GGA-PBEsol predicts that Ba2PbF6 (barium lead fluoride) in Immm, #71 (ε_biax = -0.8% in the (010) plane) has a volume per atom of 18.4 Å³ per atom. vdW-DF3-opt2 predicts that AgScO2 (silver scandium oxide) in P6_3/mmc, #194 has a volume per atom of 13.8 Å³ per atom. vdW-DF3-opt2 gives intermetallic Cu10InSn in C2/m, #12 a volume per atom of 13.2 Å³ per atom. GGA-PBEsol gives intermetallic Ca2PtPd in Fm-3m, #225 a volume per atom of 20.4 Å³ per atom. AM05 gives KAgCdS2 (potassium silver cadmium sulfide) in P2/c, #13 a volume per atom of 26.5 Å³ per atom. r²SCAN predicts that SrHgF4 (strontium mercury fluoride) in P4/nmm, #129 ((2+2) SL) has a volume per atom of 15.3 Å³ per atom. GGA-PBEsol predicts that Ba2Zn4Al2SiGe in Amm2, #38 has a volume per atom of 21.0 Å³ per atom. r²SCAN predicts that CsCl-type RhIn in Pm-3m, #221 (ε_biax = -1.6% in the (110) plane) has a volume per atom of 16.2 Å³ per atom. In experiments on unstrained RhIn (Pm-3m), the volume is 16.32 Å³/atom (diffraction). r²SCAN gives Cs4BeAs2 (cesium beryllium arsenide) in R-3m, #166 a volume per atom of 43.5 Å³ per atom. LDA gives B19 TiPd in Pmma, #51 a volume per atom of 14.7 Å³ per atom. When TiPd (Pm-3m) is measured, the volume is 16.08 Å³/atom (diffraction). HSE predicts that intermetallic Ta5Cr in C2/m, #12 (-1% [001] uniaxial strain) has a volume per atom of 17.0 Å³ per atom. r2SCAN+rVV10+SOC gives Sn3Pt2S8Se2 in P3m1, #156 a volume per atom of 21.9 Å³ per atom. MACE-MPA-0 (machine-learned potential) gives L10 NiFe (+3% [100] uniaxial strain) a volume per atom of 11.6 Å³ per atom. Experiment gives unstrained NiFe (P4/mmm) a volume of 11.49 Å³/atom (diffraction). r²SCAN gives La3AsO6 in R-3 a volume per atom of 16.7 Å³ per atom. GGA-PBEsol gives BeZnS2 (beryllium zinc sulfide) in Pmn2_1, #31 a volume per atom of 16.5 Å³ per atom. HSE predicts that Eu2Rh4AsP3 in Amm2, #38 (remark: doubtful: the cell isn't fully relaxed) has a volume per atom of 16.5 Å³ per atom. MACE-MPA-0 (machine-learned potential) predicts that BaAl2O4 in P6322 has a volume per atom of 15.5 Å³ per atom. Measurements on it find a volume of 14.88 Å³/atom (diffraction). vdW-DF3-opt1 predicts that NbW2C (niobium tungsten carbide) in Cmcm, #63 has a volume per atom of 13.3 Å³ per atom. HSE gives MnP-type PdSi in Pnma (-2.4% biaxial strain in the (100) plane) a volume per atom of 14.2 Å³ per atom. Experiment gives unstrained PdSi (Pnma) a volume of 14.51 Å³/atom (diffraction). GGA-PBEsol predicts that TaPdIn in Cmcm has a volume per atom of 17.3 Å³ per atom. SevenNet-l3i5 (machine-learned potential) gives In3SnGe2Sb3 in R3, #146 a volume per atom of 28.5 Å³ per atom. vdW-DF gives PbCl3 (lead chloride) in Fm-3m, #225 a volume per atom of 43.7 Å³ per atom. r2SCAN+rVV10 predicts that Cu6BSn2 in Fm-3m has a volume per atom of 13.5 Å³ per atom. GGA-PBEsol predicts that InAl3N4 (indium aluminum nitride) in Pm, #6 has a volume per atom of 11.6 Å³ per atom.